With GGA-PBE, we obtain for Mo3B2 (100) (#127) (12.1 Å film) a density of states within about 0.2 eV of the Fermi level of 0.558 states/eV per atom.
Calculations on the (001) surface of MgCuO2 (I41/amd) (6.8 Å film) with DFT-LDA yield a work function of 4.8 eV.
Calculations on neutral As on the Ga site (AsGa) in GaAl2As3 (#156) (24-atom cell, from the pure elements) with GGA-PBEsol yield a formation energy of 1.9 eV.
With GGA-PBE, we obtain for LaAuAl3 (100) (#107) (4.4 Å film) a surface energy of 1.2 J/m2.
Calculations on TaVTeSe7 (#1) with GGA-PBEsol yield a density of states within about 0.4 eV of the Fermi level of 0.326 states/eV per atom, a spin polarisation near the Fermi level of 4.40 % and a largest spin moment on one atom of 0.374 μB.
With HSE06@PBE, we obtain for SnSi2O6 (C2) a computed band gap of 5.2 eV.
Calculations on CuZn (10-10) (#166) (5.3 Å film) with GGA-PBEsol yield a surface energy of 1.4 J/m2.
Calculations on HfSSe (P3m1) with HSE06@PBE yield a computed widest gap near the Fermi level of 1.518 eV and a computed gap between filled and empty levels of 1.518 eV.
With GGA-PBEsol, we obtain for the (111) surface of Ni3Ga (Pm-3m) (6.1 Å film) a net magnetic moment of 0.2 μB/atom.
With GGA-PBE, we obtain for a neutral O vacancy (VO) (next to 1 Si) in ordered Sn0.5Ge0.25Si0.25O2 (#65) (24-atom cell) a largest shift of a host atom of 0.225 Å.
Calculations on ordered PtGe0.5Si0.5 (100) (#51) (7.4 Å film) with rev-vdW-DF2 (remark: doubtful) yield a work function of 5.2 eV.
With GGA-PBEsol, we obtain for Si3C5 (#215) a bulk modulus of 250 GPa.
With DFT-LDA, we obtain for ordered Sn0.25Si0.25Ge0.5 (#160) a density of states within about 0.4 eV of the Fermi level of 0.098 states/eV per atom.
Calculations on ordered NbAs0.25P0.75 (#25) with GGA-PBEsol yield a density of states within about 0.4 eV of the Fermi level of 0.263 states/eV per atom.
Calculations on Bi-site Pb (PbBi) in monoclinic bismuth antimonate (25% Pb) with DFT-LDA yield a computed widest gap near the Fermi level of 1.877 eV and a computed gap between filled and empty levels of 0.072 eV.
With revTPSS, we obtain for InAl2N3 (#8) a computed widest gap near the Fermi level of 1.554 eV and a computed gap between filled and empty levels of 1.554 eV.
Calculations on a (100)-oriented surface of sodium orthovanadate (Na3VO4) (#121) (5.0 Å film) with r²SCAN yield an electron affinity of 1.4 eV.
With optB88-vdW, we obtain for Mg8SnSi2Ge (I4/mmm) a volume of 23 Å³/atom.
Calculations on BaPbRuSnO6 (#82) with GGA-PBE yield a density of states within about 0.4 eV of the Fermi level of 0.364 states/eV per atom, a spin polarisation near the Fermi level of -74.69 % and a largest spin moment on one atom of 1.383 μB.
Calculations on anatase (titanium dioxide) with optB88-vdW yield a volume of 12 Å³/atom. When it is measured, the volume is 12.01 Å³/atom (diffraction).
Calculations on ordered Ga1.5Al0.5S3 (010) (#8) (5.5 Å film) with GGA-PBE (remark: doubtful: the cells may differ in a second way, such as a distortion that only some of them made, so their differences needn't come from the stated change) yield a computed smallest direct gap of 1.336 eV.
Calculations on a (010)-oriented surface of hafnium oxide (HfO2) (#18) (5.1 Å film) with MACE-MPA-0 (machine-learned potential) yield a surface energy of 2.1 J/m2.
Calculations on Au-site Pd (PdAu) in fluorite-type Al2Au (1 in 8) with GGA-PBEsol yield a density of states within about 0.4 eV of the Fermi level of 0.312 states/eV per atom.
Calculations on a neutral Ti vacancy (VTi) in gamma-TiCu (32-atom cell) with GGA-PBEsol yield a density of states within about 0.4 eV of the Fermi level of 0.731 states/eV per atom.